How well do first-principles methods describe C6H10Cu4I4N8S2 (P-1)?

Volume: experiment: 14.90 Å³/atom (100 K, diffraction) | calculated: r2SCAN+rVV10 14.35 Å³/atom